Computed values

W₄S₇Te (space group Cm) (-0.8% uniaxial strain along [100]) was studied in HSE06@PBE, where its calculated direct gap Eg,dir equals 1.910 eV. SiGe (space group P3m1) was studied in HSEsol, where its calculated direct gap Eg,dir equals 1.198 eV. hexagonal Na3Sb (space group P63/mmc) was studied in HSE06@PBE, where its calculated direct gap Eg,dir equals 1.009 eV. Experiment gives it a band gap of 1.1 eV (hexagonal, Na3As type, n-type). Within PBE0, TaVNb₂O₁₀ (space group Cm) is found to have a calculated direct gap Eg,dir of 3.079 eV. Within HSE06@PBE, LaSO (space group Cmce) (-0.75% biaxial strain in the (001) plane) is found to have a calculated direct gap Eg,dir of 3.159 eV. Within PBE0, GeSi₃O₈ (space group P2/m) (-1.2% uniaxial strain along [100]) is found to have a calculated direct gap Eg,dir of 6.232 eV. Within LDA, SiGe₂N₄ (space group P2₁/m) (+0.5% biaxial strain in the (001) plane) is found to have a calculated direct gap Eg,dir of 2.933 eV. tetragonal LiYO2 (space group I41/amd) was studied in HSE06@PBE, where its calculated direct gap Eg,dir equals 6.080 eV. Ge₃Si₃N₈ (space group P6̄) was studied in PBEsol, where its calculated direct gap Eg,dir equals 3.081 eV. Within TASK, rutile TiO₂ (at 3 GPa) is found to have a calculated direct gap Eg,dir of 2.550 eV. When TiO2 (rutile, P42/mnm) at ambient pressure is measured, the smallest direct gap is 3.2 eV. Within HSE06@PBE, NaReS₄ (space group I4₁/amd) is found to have a calculated direct gap Eg,dir of 1.136 eV. CaTiO₃ (space group Amm2) was studied in HSE06, where its calculated direct gap Eg,dir equals 4.572 eV. When CaTiO3 (orthorhombic perovskite, Pnma) is measured, the smallest direct gap is 3.5 eV (Gamma-Gamma, approximate). BaBrI (space group F-43m) (on the lattice of BaClI) was studied in SCAN, where its calculated direct gap Eg,dir equals 4.457 eV. As measured, unstrained BaBrI (Pnma) has a band gap of 5.58 eV (measured exciton peak). Within PBEsol, vacancy-ordered double perovskite Rb₂SnCl₆ is found to have a calculated direct gap Eg,dir of 2.437 eV. In experiments on Rb2SnCl6 (Fm-3m), the optical gap is 4.42 eV (powder, diffuse reflectance). Within HSE06, arsenopyrite-type OsAsS is found to have a calculated direct gap Eg,dir of 2.241 eV. HfZr₂Se₆ (space group C2/m) was studied in PBE+D3(BJ) (remark: doubtful: the gap is so narrow that the bands may be crossed or inverted), where its calculated direct gap Eg,dir equals 0.393 eV. Within GW (G₀W₀@PBEsol), BiYO₂Te (space group I4mm) is found to have a calculated direct gap Eg,dir of 2.151 eV. Cd₃Mg₃SSe₅ (space group P3m1) was studied in HSE06, where its calculated direct gap Eg,dir equals 2.339 eV. Within HSE06, BiVC₂ (space group P6₃mc) is found to have a calculated direct gap Eg,dir of 0.730 eV. BaSr₂MgSn₂O₈ (space group P3̄m1) was studied in PBE, where its calculated direct gap Eg,dir equals 2.221 eV. Within r2SCAN, WMoTe₄ (space group P6̄m2) (+3% biaxial strain in the (0001) plane, other dimensions held) is found to have a calculated direct gap Eg,dir of 0.772 eV. Within PBEsol, Cu₂HOI (space group Pnma) is found to have a calculated direct gap Eg,dir of 0.546 eV. Within GW (G₀W₀@LDA), cubic SrTiO₃ (started as Pmmm) is found to have a calculated direct gap Eg,dir of 3.772 eV. Experimentally, SrTiO3 (Pm-3m) has a smallest direct gap of 3.75 eV (cubic perovskite). LaZnPO (space group P4/nmm) was studied in HSE06@PBE, where its calculated direct gap Eg,dir equals 1.477 eV. When LaZnPO (P4/nmm) is measured, the band gap is 1.5 eV (approximate).